DFT results

Q: What does HSEsol give for a neutral missing Cs atom in tetragonal CsBC4N4 in I41/a, tetragonal (40-atom cell)?
A: The calculated widest gap near the Fermi level is 7.300 eV, the net spin moment of the cell is 1 μB and the largest spin moment on one atom is 0.036 μB.

Q: What does HSE06 give for tetragonal MgHgZn2Se4 in I-42m, tetragonal?
A: The calculated widest gap near the Fermi level is 1.955 eV and the calculated gap between filled and empty levels is 1.955 eV.

Q: What does AM05 give for triclinic Al7P3As4 in P1, triclinic?
A: The calculated widest gap near the Fermi level is 1.360 eV and the calculated gap between filled and empty levels is 1.360 eV.

Task: estimate the PBEsol result for a neutral missing Sc atom in orthorhombic ScGaAl2N4 in Cmmm, orthorhombic (32-atom cell).
Answer: calculated widest gap near the Fermi level 2.239 eV and calculated gap between filled and empty levels 0.000 eV

Task: estimate the N12-SX result for a neutral missing O atom (site 2 of 7) in rhombohedral MgCdZn5O7 in R3m, rhombohedral (42-atom cell).
Answer: calculated widest gap near the Fermi level 1.515 eV and calculated gap between filled and empty levels 1.515 eV

Task: estimate the r2SCAN result for Cl on the O site (site 4 of 6) in monoclinic TaNbO5 in P2/m, monoclinic (1 in 20).
Answer: calculated widest gap near the Fermi level 1.758 eV and calculated gap between filled and empty levels 0.362 eV

Q: What does HISS give for a neutral S-on-Pb antisite defect (next to 5 S and 1 Se) in orthorhombic Pb4S3Se in Fmm2, orthorhombic (32-atom cell)?
A: The calculated widest gap near the Fermi level is 0.535 eV, the calculated gap between filled and empty levels is 0.262 eV, the net spin moment of the cell is 2 μB and the largest spin moment on one atom is 0.668 μB.

Q: What does HISS give for a neutral missing Se atom (next to 2 Au) in monoclinic SrAuBiSe3 in P21/m, monoclinic (24-atom cell)?
A: The calculated widest gap near the Fermi level is 1.162 eV and the calculated gap between filled and empty levels is 1.162 eV.

Task: estimate the B1WC result for a neutral S vacancy (next to 4 Cd) in Cd2ZnS2Se in Cm (24-atom cell).
Answer: calculated widest gap near the Fermi level 2.051 eV and calculated gap between filled and empty levels 2.051 eV

Task: estimate the M05-2X result for Cr on the Ga site in zinc-blende gallium phosphide (1 in 27) (remark: doubtful: the run may have ended in a false, metastable or unconverged electronic or spin state).
Answer: calculated widest gap near the Fermi level 3.996 eV, calculated gap between filled and empty levels 3.996 eV, net spin moment of the cell 1 μB and largest spin moment on one atom 1.320 μB
In experiments on undoped GaP (sphalerite, F-43m), the band gap is 2.24 eV (298 K).

Q: What does r2SCAN+rVV10 give for monoclinic Li2CoGeS4 in Pc, monoclinic?
A: The calculated widest gap near the Fermi level is 1.480 eV and the calculated gap between filled and empty levels is 1.480 eV.

Task: estimate the HSE06 result for monoclinic Ga3Al3P5As in P2, monoclinic.
Answer: calculated widest gap near the Fermi level 2.146 eV and calculated gap between filled and empty levels 2.146 eV

Q: What does PBEsol+D3(BJ) give for Te on the P site in wurtzite boron phosphide (1 in 18)?
A: The calculated widest gap near the Fermi level is 1.014 eV and the calculated gap between filled and empty levels is 0.000 eV.
Measurements on undoped BP (F-43m) find a band gap of 2.1 eV.

Task: estimate the HSEsol result for tetragonal Ba4SbSe2Br in I4/mmm, tetragonal.
Answer: calculated widest gap near the Fermi level 0.933 eV and calculated gap between filled and empty levels 0.933 eV

Task: estimate the SCAN0 result for monoclinic YSc2Ga3N6 in C2/m, monoclinic.
Answer: calculated widest gap near the Fermi level 3.645 eV and calculated gap between filled and empty levels 3.645 eV

Task: estimate the HSE06 result for trigonal InGaAlSb3 in P3m1, trigonal.
Answer: calculated widest gap near the Fermi level 0.483 eV and calculated gap between filled and empty levels 0.483 eV

Q: What does GW (G0W0 from r2SCAN) give for orthorhombic In5Al2N2P5 in Imm2, orthorhombic?
A: The calculated widest gap near the Fermi level is 0.495 eV and the calculated gap between filled and empty levels is 0.495 eV.

Q: What does PBEsol give for a neutral missing P atom (site 1 of 2) in triclinic sodium calcium pyrophosphate in P-1, triclinic (48-atom cell)?
A: The calculated widest gap near the Fermi level is 2.115 eV and the calculated gap between filled and empty levels is 0.802 eV.

Q: What does DSH give for Si on the Be site in zinc-blende beryllium sulfide (1 in 27)?
A: The calculated widest gap near the Fermi level is 2.414 eV and the calculated gap between filled and empty levels is 1.509 eV.
Experimentally, undoped BeS (F-43m) has a band gap of 5.5 eV.

Task: estimate the r2SCAN+D3(BJ) result for the neutral Li interstitial in trigonal HfPtS2Se2 in P3m1, trigonal (24-atom cell).
Answer: calculated widest gap near the Fermi level 1.018 eV and calculated gap between filled and empty levels 0.000 eV

Task: estimate the B1WC result for triclinic RbBr4 in P1, triclinic.
Answer: calculated widest gap near the Fermi level 3.064 eV and calculated gap between filled and empty levels 3.064 eV

Task: estimate the HSE06 result for a neutral missing Se atom in tetragonal LaAgOSe in P4/nmm, tetragonal (32-atom cell).
Answer: calculated widest gap near the Fermi level 1.763 eV and calculated gap between filled and empty levels 1.763 eV

Q: What does HSE06 give for Se on the Mg site in wurtzite-stannite MgCu2SiS4 (1 in 4)?
A: The calculated widest gap near the Fermi level is 2.296 eV and the calculated gap between filled and empty levels is 2.296 eV.
In the lab, undoped MgCu2SiS4 (orthorhombic, Pmn21) shows a band gap of 3.2 eV.

Q: What does HSE06 give for hexagonal tungsten trioxide in P6/mmm, hexagonal?
A: The calculated widest gap near the Fermi level is 1.717 eV and the calculated gap between filled and empty levels is 1.717 eV.
Experiment gives WO3 (hexagonal, P6/mmm) a band gap of 2.74 eV (nanostructure, UV-vis diffuse reflectance).